{"compound": "CoCr6Nb2NiZr2", "space_group": "P2/m", "system": "same cell size and shape as Ta2Nb2Cr6CoNi", "method": "HSE06", "density of states within about 0.4 eV of the Fermi level [states/eV per atom]": 0.784}
{"compound": "As2LiPdSr2", "space_group": "Amm2", "method": "SCAN+rVV10", "density of states within about 0.4 eV of the Fermi level [states/eV per atom]": 0.479}
{"compound": "C6HfMo2Si3", "space_group": "P3m1", "method": "HSE06", "remark": "doubtful: the average over energy may be far from the value at the Fermi level itself, and can even change the other way", "density of states within about 0.4 eV of the Fermi level [states/eV per atom]": 0.224}
{"compound": "Al4CuNiRu6", "space_group": "P3m1", "system": "same cell size and shape as Ru6Co4CuNi", "method": "r2SCAN", "density of states within about 0.4 eV of the Fermi level [states/eV per atom]": 0.618}
{"compound": "C18H8N4Te2", "space_group": "C2/m", "system": "-2% equibiaxial strain in (001)", "method": "HSE06+D3(BJ)", "density of states within about 0.4 eV of the Fermi level [states/eV per atom]": 0.063}
{"compound": "B1-MoN", "method": "r2SCAN", "density of states within about 0.4 eV of the Fermi level [states/eV per atom]": 0.838}
{"compound": "RuScTa", "space_group": "Pmmm", "method": "TPSS", "density of states within about 0.4 eV of the Fermi level [states/eV per atom]": 0.766}
{"compound": "Ir3RuS8", "space_group": "R-3", "method": "revTPSS", "density of states within about 0.4 eV of the Fermi level [states/eV per atom]": 0.612}
{"compound": "Au9Zn2", "space_group": "C2/m", "method": "vdW-DF3-opt2", "density of states within about 0.4 eV of the Fermi level [states/eV per atom]": 0.282}
{"compound": "AgTi", "space_group": "Imma", "method": "rev-vdW-DF2", "density of states within about 0.4 eV of the Fermi level [states/eV per atom]": 1.427, "spin polarisation near the Fermi level [%]": -0.49, "largest spin moment on one atom [μB]": 0.356}
{"compound": "Se8Sn2TiW", "space_group": "C2/m", "system": "-1% equibiaxial strain in (001)", "method": "PBEsol", "remark": "doubtful: the average over energy may be far from the value at the Fermi level itself, and can even change the other way", "density of states within about 0.4 eV of the Fermi level [states/eV per atom]": 0.466}
{"compound": "ordered Cr2Al0.5Ga0.5", "space_group": "P4/nmm", "method": "PBEsol", "density of states within about 0.4 eV of the Fermi level [states/eV per atom]": 0.775, "shear modulus (Hill average) [GPa]": 105.7, "Young's modulus (Hill average) [GPa]": 270.6, "elastic constant C11 [GPa]": 361.1, "elastic constant C12 [GPa]": 138.7, "elastic constant C13 [GPa]": 138.7}
{"compound": "Pd7Ni", "space_group": "Fm-3m", "system": "spins alternating (001) planes", "method": "PBEsol", "density of states within about 0.4 eV of the Fermi level [states/eV per atom]": 1.772, "largest spin moment on one atom [μB]": 0.760, "energy relative to the ferromagnetic start [meV per Ni atom]": 68.20}
{"compound": "Zr4Mn2Ir4NiPtAl4", "space_group": "I-42m", "method": "r2SCAN", "density of states within about 0.4 eV of the Fermi level [states/eV per atom]": 0.430}
{"compound": "Nb3Te8V", "space_group": "P-6m2", "method": "HSE06+D3(BJ)", "density of states within about 0.4 eV of the Fermi level [states/eV per atom]": 0.349, "spin polarisation near the Fermi level [%]": -10.94, "largest spin moment on one atom [μB]": 1.712}
{"compound": "AgGdMg2", "space_group": "I4/mmm", "method": "r2SCAN", "density of states within about 0.4 eV of the Fermi level [states/eV per atom]": 0.448, "largest spin moment on one atom [μB]": 7.467}
{"compound": "RuSe4", "space_group": "C2/m", "method": "vdW-DF2", "density of states within about 0.4 eV of the Fermi level [states/eV per atom]": 0.485}
{"compound": "FeMoO6Sr2", "space_group": "P4/mmm", "system": "ordered P4/mmm structure with 67% unlike-atom pairs", "method": "r2SCAN", "remark": "doubtful", "density of states within about 0.4 eV of the Fermi level [states/eV per atom]": 0.197, "spin polarisation near the Fermi level [%]": -64.69, "largest spin moment on one atom [μB]": 4.011, "energy relative to the Fm-3m order [meV/atom]": 38.57}
{"compound": "As4Ga8NSb3", "space_group": "R3m", "method": "PBEsol", "density of states within about 0.4 eV of the Fermi level [states/eV per atom]": 0.096}
{"compound": "PtSe6SnV", "space_group": "Cm", "system": "magnetic ordering: ferromagnetic", "method": "r2SCAN+D3(BJ)", "density of states within about 0.4 eV of the Fermi level [states/eV per atom]": 0.429, "spin polarisation near the Fermi level [%]": 44.97, "largest spin moment on one atom [μB]": 1.620}
{"compound": "GeIn4Se8Sn", "space_group": "R3m", "method": "LDA", "density of states within about 0.4 eV of the Fermi level [states/eV per atom]": 0.281}
{"compound": "CrPt3", "space_group": "I4/mmm", "system": "ISPIN = 1", "method": "PBEsol", "density of states within about 0.4 eV of the Fermi level [states/eV per atom]": 1.473, "energy relative to the ferromagnetic start [meV per Cr atom]": 385.6}
{"compound": "Bi2Ge3Se6", "space_group": "R3m", "system": "0.5 GPa", "method": "vdW-DF", "density of states within about 0.4 eV of the Fermi level [states/eV per atom]": 0.194}
{"compound": "Ti12FeCo3", "space_group": "C2/m", "method": "r2SCAN", "density of states within about 0.4 eV of the Fermi level [states/eV per atom]": 1.103}
{"compound": "S2Ta", "space_group": "Pa-3", "method": "r2SCAN+D3(BJ)", "density of states within about 0.4 eV of the Fermi level [states/eV per atom]": 0.814, "energy relative to the P42/mnm structure [meV/atom]": 272.3}
{"compound": "ordered Ta0.25Nb0.75S2", "space_group": "Imm2", "system": "1.5 GPa", "method": "GFN1-xTB (tight binding)", "density of states within about 0.4 eV of the Fermi level [states/eV per atom]": 0.900}
{"compound": "AuPt3Sn8", "space_group": "R-3", "system": "6 GPa", "method": "revTPSS", "density of states within about 0.4 eV of the Fermi level [states/eV per atom]": 0.478}
{"compound": "GaGe5Mn6Zr", "space_group": "P-6m2", "method": "HSE06", "density of states within about 0.4 eV of the Fermi level [states/eV per atom]": 0.299, "spin polarisation near the Fermi level [%]": -12.82, "largest spin moment on one atom [μB]": 4.033}
{"compound": "O4V2Zn", "space_group": "I4_1/amd", "system": "+3% equibiaxial strain in (100)", "measured": "unstrained O4V2Zn (I41/amd): ordered moment = 0.65 μB (for V, 1.8 K, neutron powder diffraction)", "method": "BEEF-vdW", "density of states within about 0.4 eV of the Fermi level [states/eV per atom]": 0.623, "largest spin moment on one atom [μB]": 1.677}
{"compound": "O6ScTi2V", "space_group": "R3", "system": "ordered R3 structure with 88% unlike-atom pairs", "method": "PBEsol", "density of states within about 0.4 eV of the Fermi level [states/eV per atom]": 0.484, "spin polarisation near the Fermi level [%]": -6.80, "largest spin moment on one atom [μB]": 1.862}
{"compound": "Ag2MgSe4Te", "space_group": "Imma", "system": "+0.5% equibiaxial strain in (010)", "method": "HSE06", "density of states within about 0.4 eV of the Fermi level [states/eV per atom]": 0.141}
{"compound": "Mn3Pd", "space_group": "P-4m2", "method": "r2SCAN", "density of states within about 0.4 eV of the Fermi level [states/eV per atom]": 0.568, "largest spin moment on one atom [μB]": 3.971}